Computed values

Q: What does DFT (r2SCAN) give for TiCuAl (#74)?
A: The atomic volume is 14.5 A^3/atom.

Task: estimate the AFQMC on cohesion (with the RPA's size correction) result for PbCdF₆ (#148).
Answer: AFQMC atomization energy per atom 3.41 eV/atom and correlation fraction of the cohesive energy (E_coh^corr/E_coh) 38 %

Task: estimate the r2SCAN+rVV10 result for CsRb₂PdF₅ (#127).
Answer: heat of formation -2.54 eV/atom

Task: estimate the DFT (r2SCAN) result for CaLuMnGe₂ (#63).
Answer: atomic volume 21.1 A^3/atom

Task: estimate the r2SCAN+U result for Mn₂F₃ (#162).
Answer: mass density 3.00 g cm⁻³ and energy relative to the most stable decomposition products 204 meV per atom

Q: What does r2SCAN+U give for Li₇Fe₉O₁₆ (#16)?
A: The magnetization M is 0.09 Bohr magnetons per atom.

As measured, Co2GeO4 (Fd-3m) has a band gap of 3.16 eV (diffuse reflectance).
Q: What does PBEsol+DMFT at 600 K, paramagnetic give for Co2GeO4 (Fd-3m) (double counting: following, kelvin: 600)?
A: The paramagnetic DFT+DMFT gap is 3.0 eV, the largest long-time local moment (z component, paramagnetic DMFT) is 2.9 Bohr magnetons and the largest equal-time local moment along one axis in DMFT is 2.89 Bohr magnetons.

Task: estimate the r2SCAN+rVV10 result for Ag₂ReI₆ (#189).
Answer: heat of formation -0.10 eV/atom

Experiment gives LiBF4 (P3121) a volume of 12.67 Å³/atom (200 K, diffraction).
Q: What does r2SCAN0 give for LiBF₄ (#31)?
A: The atomic volume is 9.6 A^3/atom.

Q: What does r2SCAN+U give for MnVO4 (Pc)?
A: The heat of formation is -2.17 eV/atom.

Q: What does HSEsol give for SrMgZnN2 (P3m1)?
A: The calculated VBM–CBM gap is 2.22 eV.

Q: What does DFT (r2SCAN) give for half-Heusler MnCoSb (#216)?
A: The mass density is 7.84 g cm⁻³, the E_coh per atom is 3.64 eV/atom and the N(E_F) is 0.676 per eV per atom.

Q: What does r2SCAN+U give for orthorhombic YbCoO₃?
A: The heat of formation is -2.37 eV/atom.

When Ca3Al2Si3O12 (Ia-3d) is measured, the density is 3.59 g/cm³ (garnet, 298 K).
Task: estimate the DFT (r2SCAN) result for Ca₃Al₂Si₃O₁₂ (#230).
Answer: mass density 3.60 g cm⁻³, energy relative to the most stable decomposition products -28 meV per atom and E_coh per atom 6.39 eV/atom

Q: What does DFT (r2SCAN) give for MnTc₂N₃ (#123)?
A: The magnetization M is 0.00 Bohr magnetons per atom.

Q: What does hybrid DFT (HSE06) give for Cs3Rb3Au2(N3)4 (P2/m)?
A: The calculated VBM–CBM gap is 0.94 eV.

Q: What does DFT (r2SCAN) give for SrV₂O₆ (#12)?
A: The magnetization M is 0.00 Bohr magnetons per atom.

Task: estimate the PBE0 result for LiLu₂O₃(OH) (#6).
Answer: calculated E_g (direct) 6.39 eV and mass density 8.16 g cm⁻³

Q: What does PBE0 give for CaBeH₄ (#63)?
A: The atomic volume is 10.6 A^3/atom.

Q: What does r2SCAN+rVV10 give for Nb₂O₅ (#12)?
A: The incompressibility is 102 GPa.

Q: What does r2SCAN+rVV10 give for HfZrI₆ (#189)?
A: The calculated VBM–CBM gap is 0.06 eV.

Q: What does DFT (r2SCAN) give for CeReB2 (Pnma)?
A: The magnetization M is 0.00 Bohr magnetons per atom.

Task: estimate the r2SCAN+D3 result for SrAl₂Si₄ (#36) (spin polarization neglected).
Answer: atomic volume 21.1 A^3/atom

Task: estimate the DFT (r2SCAN) result for CaLaC₄ (#12).
Answer: mass density 3.81 g cm⁻³, E_coh per atom 6.29 eV/atom and N(E_F) 0.18 per eV per atom